Sc2BiSbSe2Te4, nanosheet by DFT-HSE06 -> theoretical band gap 1.19 eV
triclinic AuRbI2Br [P-1] by HSEsol -> theoretical band gap 0.59 eV
orthorhombic TiZrS4 [P21212] by HSEsol -> theoretical band gap 1.27 eV
orthorhombic GeSe, nanosheet, layer count 1 by HSE06@PBE -> theoretical band gap 1.61 eV; vs measured: GeSe (Pnma): band gap 1.26 eV (nanostructure, 4 layers, diffuse reflectance)
cubic ZnCuNi2 (110) surface [Fm-3m], 8.1 Å thin film by DFT-PBEsol -> theoretical band gap 0.00 eV
monoclinic SnAl2SiO7 [Cm] by PBE+D3(BJ) -> theoretical band gap 2.80 eV
3R-MoS2 [R3m], nanosheet, N = 5 layers by non-SCC DFTB+LJ (tight binding) -> theoretical band gap 1.84 eV
hexagonal TiSiC2 [P63mc] by DFT (LDA) -> theoretical band gap 1.12 eV
tetragonal TcReAg2O8 [I-4] by HSEsol -> theoretical band gap 3.39 eV
dhcp Pd [P63/mmc] by RPBE -> theoretical band gap 0.00 eV; vs measured: Pd (Fm-3m): band gap 0 eV (a metal, no gap)
monoclinic AlGaIn2As4 [Cm] by DFT-PBEsol (remark: doubtful: the gap is so narrow that the bands may be crossed or inverted) -> theoretical band gap 0.10 eV
rhombohedral Cu3InO2 (0001) surface [R-3m], 13.1 Å thin film by DFT-PBEsol -> theoretical band gap 0.42 eV
CdHg2Te3, (010) film, about 14 Å thick ({110} on the underlying cubic axes) by DFT-HSE06 -> theoretical band gap 1.27 eV
trigonal Mg2STe [P3m1] by DFT-PBEsol -> theoretical band gap 1.54 eV
Th2S3-type Ti2O3 (001) surface, 16.4 Å thin film by AM05 (remark: doubtful: so small a gap may close between the k-points) -> theoretical band gap 0.02 eV; vs measured: bulk Ti2O3 (R-3c): band gap 0.1 eV
tetragonal LaNaO2 (110) surface [I41/amd], 5.1 Å thin film by PBE+D3 -> theoretical band gap 1.00 eV
Ge2STe [Cm], (010) surface, 9.9 Å film by DFT (LDA) -> theoretical band gap 0.54 eV
SnGe [P63mc] by PBE+D3(BJ) -> theoretical band gap 0.00 eV
trigonal Cd3S2Se (11-20) surface [P-3m1], 7.7 Å thin film by DFT (LDA) (remark: doubtful: the gap is so narrow that the bands may be crossed or inverted) -> theoretical band gap 0.07 eV
B3 AlSb (110) surface, 8.8 Å thin film by HSE06@PBE -> theoretical band gap 1.42 eV; vs measured: bulk AlSb (sphalerite, F-43m): band gap 1.6 eV (298 K)
Sr5CdO6 [Pmmm] by HSE06@PBE -> theoretical band gap 3.59 eV
Sn3S2Se4, nanosheet by PBE0@PBE -> theoretical band gap 2.32 eV
orthorhombic Al5PAs4 (100) surface [Imm2], 8.0 Å thin film by HSE06+D3(BJ) -> theoretical band gap 1.88 eV
SnSe2 [Fd-3m] by WC -> theoretical band gap 0.29 eV; vs measured: SnSe2 (1T layered hexagonal (trigonal), P-3m1): band gap 1.21 eV (77.6 K, scanning tunneling spectroscopy)